Computed values

According to SevenNet-0 (machine-learned potential), C15 MgZn2 in Fd-3m (remark: without LO-TO splitting) has a highest optical phonon frequency at Γ of 258 cm-1.
At the DFT-PBE level, double perovskite MgBa2TeO6 (remark: without LO-TO splitting) shows a highest optical phonon frequency at Γ of 683 cm-1. In experiments on MgBa2TeO6 (Fm-3m), the highest zone-centre phonon is 724 cm⁻¹ (powder, Raman).
According to DFT-PBEsol, a 2D sheet of niobium diselenide (remark: without LO-TO splitting) has a highest optical phonon frequency at Γ of 295 cm-1.
At the DFT-PBEsol level, Li2TaNbO6 in Amm2 (remark: without LO-TO splitting) shows a highest optical phonon frequency at Γ of 879 cm-1.
At the DFT-PBEsol level, 4H-silicon carbide (-3.6% biaxial strain in the (0001) plane, other dimensions held) (remark: without LO-TO splitting) shows a highest optical phonon frequency at Γ of 962 cm-1. Measurements on unstrained SiC (3C (zinc blende), F-43m) find a highest zone-centre phonon of 797.5 cm⁻¹ (292 K, FTIR reflectance).
At the MACE-MPA-0 (machine-learned potential) level, VSbO5 in Amm2 (remark: without LO-TO splitting) shows a highest optical phonon frequency at Γ of 857 cm-1.
At the DFT-PBE level, LuAP in R-3c (remark: without LO-TO splitting) shows a highest optical phonon frequency at Γ of 736 cm-1.
At the PET-OMat-S (machine-learned potential) level, Li2CoCl4 in Cmmm (+1.6% uniaxial strain along [100], other dimensions held) (remark: without LO-TO splitting) shows a highest optical phonon frequency at Γ of 321 cm-1.
According to DFT-PBE, KScPBr in R3m (remark: without LO-TO splitting) has a highest optical phonon frequency at Γ of 295 cm-1.
According to DFT-PBEsol, PtCu3 in Pm-3m (remark: without LO-TO splitting) has a highest optical phonon frequency at Γ of 243 cm-1.
At the DFT (LDA) level, titanium orthosilicate in Cmmm (+3% biaxial strain in the (001) plane, other dimensions held) (remark: without LO-TO splitting) shows a highest optical phonon frequency at Γ of 796 cm-1.
At the DFT-PBEsol level, NaCl-type yttrium arsenide (remark: without LO-TO splitting) shows a highest optical phonon frequency at Γ of 187 cm-1.
According to PBE+D3(BJ), ceria (CeO2) in Fm-3m (+2% uniaxial strain along [110]) (remark: without LO-TO splitting) has a highest optical phonon frequency at Γ of 418 cm-1. In the lab, unstrained CeO2 (cubic fluorite, Fm-3m) shows a highest zone-centre phonon of 462 cm⁻¹ (powder, Raman spectroscopy).
According to DFT-r2SCAN, cadmium metastannate in R32 (+3% biaxial strain in the (0001) plane, other dimensions held) (remark: without LO-TO splitting) has a highest optical phonon frequency at Γ of 589 cm-1.
At the SevenNet-l3i5 (machine-learned potential) level, IrPdSi2 in P2_1/m (remark: without LO-TO splitting) shows a highest optical phonon frequency at Γ of 390 cm-1.
At the PET-OMAD-S (machine-learned potential) level, hcp Al in P63/mmc (+4.5% shear strain between [1-100] and [11-20]) (remark: without LO-TO splitting) shows a highest optical phonon frequency at Γ of 319 cm-1.
According to DFT (LDA), thallium indium disulfide-II (+2.25% shear strain between [0001] and [11-20]) (remark: without LO-TO splitting) has a highest optical phonon frequency at Γ of 276 cm-1.
According to DFT-PBE, Cu3Au-type NbIr3 (remark: without LO-TO splitting) has a highest optical phonon frequency at Γ of 163 cm-1.
According to DFT-PBEsol, ScNbSi2 in Pmn2_1 (-2.4% biaxial strain in the (010) plane) (remark: without LO-TO splitting) has a highest optical phonon frequency at Γ of 452 cm-1.
According to PET-OMat-S (machine-learned potential), GeScGaSe4 in I-4m2 (remark: without LO-TO splitting) has a highest optical phonon frequency at Γ of 244 cm-1.
At the DFT-PBEsol level, CdZnTe2 in P3m1 (remark: without LO-TO splitting) shows a highest optical phonon frequency at Γ of 175 cm-1.
At the PBE+D3 level, HgMgSe2 in P3m1 (remark: without LO-TO splitting) shows a highest optical phonon frequency at Γ of 281 cm-1.
At the DFT-PBE level, Ba3PBi in P6_3/mmc (remark: without LO-TO splitting) shows a highest optical phonon frequency at Γ of 291 cm-1.
At the SevenNet-l3i5 (machine-learned potential) level, ScAl3O6 in R3 (remark: without LO-TO splitting) shows a highest optical phonon frequency at Γ of 699 cm-1.
At the PET-OMat-S (machine-learned potential) level, manganese selenide in P6_3/mmc (+0.5% uniaxial strain along [0001]) (remark: without LO-TO splitting) shows a highest optical phonon frequency at Γ of 186 cm-1.
At the PET-OMat-S (machine-learned potential) level, PtNiSi in F-43m (at 10 GPa) (remark: without LO-TO splitting) shows a highest optical phonon frequency at Γ of 295 cm-1.
According to MACE-MPA-0 (machine-learned potential), epsilon-iron monosilicide in P2_13 (at 2 GPa) (remark: without LO-TO splitting) has a highest optical phonon frequency at Γ of 393 cm-1. When FeSi (cubic B20, P213) at ambient pressure is measured, the highest zone-centre phonon is 454 cm⁻¹ (single crystal, 4 K, far-infrared reflectivity).
At the DFT (LDA) level, In4GaP4As in Imm2 (remark: without LO-TO splitting) shows a highest optical phonon frequency at Γ of 345 cm-1.
According to PET-OMat-S (machine-learned potential), a 2D sheet of tin selenide (+2% biaxial strain in its plane) (remark: without LO-TO splitting) has a highest optical phonon frequency at Γ of 198 cm-1.
According to DFT-PBE, a 2D sheet of indium monosulfide (+4.5% uniaxial strain along a shortest lattice vector) (remark: without LO-TO splitting) has a highest optical phonon frequency at Γ of 267 cm-1.
At the DFT-r2SCAN level, SrIn2As2 in P6_3/mmc (remark: without LO-TO splitting) shows a highest optical phonon frequency at Γ of 208 cm-1.
At the PET-OMat-S (machine-learned potential) level, WTiC2 in P3m1 (remark: without LO-TO splitting) shows a highest optical phonon frequency at Γ of 718 cm-1.